Calculated properties

As₂CoMnNa₂ in P4̄m2, +1.6% biaxial strain in the (110) plane, other dimensions held by WC (remark: doubtful) => magnetic moment 0.3 μB/atom
Co₂Fe₃ in C2/m, +2% biaxial strain in the (010) plane by GGA-PBE => calculated bandgap 0.0 eV
Ba₂O₆SnZr in P4/mmm, +1% uniaxial strain along [100], other dimensions held by r2SCAN meta-GGA (remark: doubtful) => direction-averaged hole mass mh (harmonic mean) 1.406 m_e
NbSeTe in P-6m2 by PBE+D3(BJ) => volume 23 Å3/atom
BaNb₃O₉Sr₂ in P4/mmm, +2.4% biaxial strain in the (110) plane by r2SCAN meta-GGA => volume 14 Å3/atom
c-AsB, -2.4% biaxial strain in the (001) plane by LAK (remark: without LO-TO splitting) => ω_max(Γ) 729 1/cm [measured: unstrained AsB (zinc blende, F-43m): highest zone-centre phonon 698 cm⁻¹ (single crystal, 294 K, Raman spectroscopy)]
GeSi5N8 in Pm, -1% biaxial strain in the (001) plane by GFN1-xTB (tight binding) => volume 11 Å3/atom
NbO₈RuTa₂ in Cmmm by MACE-MPA-0 (machine-learned potential) (remark: without LO-TO splitting) => ω_max(Γ) 633 1/cm
O₂Sn, 2D form by HSEsol => valence band maximum below the vacuum level 9.7 eV
Ba₂O₉SrTi₃ in P4/mmm by GGA-PBE => a 3.992 Å, lattice constant c 11.97 Å, ρ_calc 5.654 g/cm^3, ⟨dNN⟩ 2.151 Å
ordered W₀.₅Mo₀.₅Te₂ in P6̄m2 by DFT-LDA => calculated bandgap 0.7 eV
ordered Ge₀.₁₂₅Si₀.₈₇₅ in Pm by GGA-PBEsol (remark: without LO-TO splitting) => ω_max(Γ) 497 1/cm